DFT results

Q: What does AM05 give for magnesium silicide (#225) (+2% equibiaxial strain in (111))?
A: The atomic volume is 21.8 Å³ per atom.
In experiments on unstrained Mg2Si (Fm-3m), the volume is 21.22 Å³/atom (diffraction).

Task: estimate the DFT-PBEsol result for BaSr2CaO4 (#65) (-2.4% equibiaxial strain in (001), other strain components zero).
Answer: strain energy 14.29 meV atom⁻¹ and mean in-plane stress σ_∥ (positive = tensile) -5.980 GPa

Q: What does EAM (force field) give for L12 ZrPt3 (Pm-3m) (+1.5% biaxial strain in the (001) plane)?
A: The strain energy is -0.314 meV atom⁻¹ and the mean in-plane stress σ_∥ (positive = tensile) is -0.179 GPa.

Q: What does DFT-HSE06 give for SrRhGe3 (#107)?
A: The density of states N(E) averaged over approximately E_F ± 0.2 eV is 0.280 states/eV per atom.

Q: What does DFT-PBEsol give for MgZnO2 (Cmmm) (remark: doubtful: the pseudopotential, basis or grid may have caused an error)?
A: The min. optical phonon freq. at Γ (imag. as negative) is 62.85 cm^-1.

Q: What does mBEEF give for L12 CrPd3 (strained +2.25% in shear between [110] and [001]) (remark: not the ground state)?
A: The density of states N(E) averaged over approximately E_F ± 0.2 eV is 1.218 states/eV per atom, the Fermi-surface average of v_F is 2.817 10⁵ m/s, the spin polarization near the Fermi level is 38.87 %, the largest local spin magnetic moment μ_spin is 3.439 μ_B, the strain energy is -0.095 meV atom⁻¹ and the shearing stress is 1.389 GPa.

Task: estimate the vdW-DF2 result for ordered MgS0.25Se0.75 (#221) (uniaxially strained by -1.5% along [001], zero transverse strain).
Answer: strain energy 1.633 meV atom⁻¹ and uniaxial stress (tension positive) -1.648 GPa

Q: What does DFT-r2SCAN give for RaMgAsH (#156) (remark: without LO-TO splitting)?
A: The top zone-centre optical mode is 1037 cm^-1.

Task: estimate the WC result for TaRuNiAl (P4mm).
Answer: density of states N(E) averaged over approximately E_F ± 0.2 eV 0.830 states/eV per atom and Fermi-surface average of v_F 3.438 10⁵ m/s

Q: What does DFT-PBEsol give for ScPdAs (#216)?
A: The CBM effective mass is 0.59 m₀.

Task: estimate the DFT-r2SCAN result for SrPd (#63) (remark: doubtful).
Answer: total EPC strength λ 0.109 and electronic MFP λ_e (T = 300 K) 31.07 nm

Q: What does DFT-PBEsol give for tin telluride (#62)?
A: The highest zone-center phonon frequency of the computed cell is 136.1 cm^-1.